First-principles data

Within r2SCAN meta-GGA, CrPd12Bi3 (P4/mmm) is found to have a volume of 16.6 Å³/atom.

monoclinic RhH₂Cl₆ (C2/c, #15) was studied in r2SCAN+rVV10, where its volume equals 21.1 Å³/atom.

orthorhombic Ca₃ZnAl (Cmcm, #63) was studied in r2SCAN meta-GGA, where its volume equals 28.6 Å³/atom.

trigonal GdMgCuAs₂ (P3m1, #156) was studied in r2SCAN meta-GGA, where its volume equals 20.8 Å³/atom.

tetragonal Ti₄MoRu₃ (P4/mmm, #123) was studied in r2SCAN meta-GGA, where its volume equals 14.7 Å³/atom.

Experimentally, VRh (P4/mmm) has a volume of 13.58 Å³/atom (diffraction). Within r2SCAN meta-GGA, VRh (Cmmm) is found to have a volume of 13.4 Å³/atom.

Within r2SCAN+rVV10, monoclinic RbAgHfSeS₂ (P2₁/m, #11) is found to have a volume of 24.5 Å³/atom.

Within r2SCAN meta-GGA, monoclinic NaAg₂PdCl₈ (P2/m, #10) is found to have a volume of 23.6 Å³/atom.

Within r2SCAN+rVV10, monoclinic C₈H₁₄O₅ (P2₁, #4) is found to have a volume of 7.6 Å³/atom.

MgZn2Cr3O8 (R-3m) was studied in r2SCAN+U, where its volume equals 10.3 Å³/atom.

Within r2SCAN meta-GGA, Y4CoIr (C2/c) is found to have a volume of 24.9 Å³/atom.

Within r2SCAN meta-GGA, tetragonal Ti₃Co₂Zn (P4/mmm, #123) is found to have a volume of 14.0 Å³/atom.

Within r2SCAN+U, monoclinic RbNiPdF₆ (C2, #5) is found to have a volume of 17.0 Å³/atom.

triclinic KFe₂O₄(O₂) (P-1, #2) was studied in r2SCAN+U, where its volume equals 12.5 Å³/atom.

Within r2SCAN meta-GGA, hexagonal BaAuGe (P6₃/mmc, #194) is found to have a volume of 28.2 Å³/atom.

Sc2Zn16Ga (R3m) was studied in r2SCAN meta-GGA, where its volume equals 15.0 Å³/atom.

Within r2SCAN+rVV10, rhombohedral NaPu₃Cl₈ (R-3m, #166) is found to have a volume of 25.9 Å³/atom.

Within r2SCAN meta-GGA, Mn12Ge5 (R32) is found to have a volume of 14.7 Å³/atom.

Within r2SCAN meta-GGA, orthorhombic LiUTiS₄ (Imma, #74) is found to have a volume of 21.9 Å³/atom.

Within r2SCAN meta-GGA, tetragonal SrGd₂PdO₅ (P4/mbm, #127) is found to have a volume of 13.8 Å³/atom.

monoclinic Rb₂Tb₂ZrS₆ (C2/m, #12) was studied in r2SCAN+rVV10, where its volume equals 28.1 Å³/atom.

Within r2SCAN meta-GGA, MnPd15Au4 (P4/mmm) is found to have a volume of 15.4 Å³/atom.

Within r2SCAN meta-GGA, monoclinic NaTlRaO₃ (C2/c, #15) is found to have a volume of 17.0 Å³/atom.

Within r2SCAN+rVV10, monoclinic K₂CeErSe₄ (P2/m, #10) is found to have a volume of 29.5 Å³/atom.